Computed values

compound	symmetry	functional	cell volume per atom [Å³ per atom]	experiment
monoclinic Ag3SnP7	P21/m	r2SCAN	20.0	volume = 19.82 Å³/atom (diffraction)
monoclinic Mg2CdZnO4	C2	PBEsol	10.4	-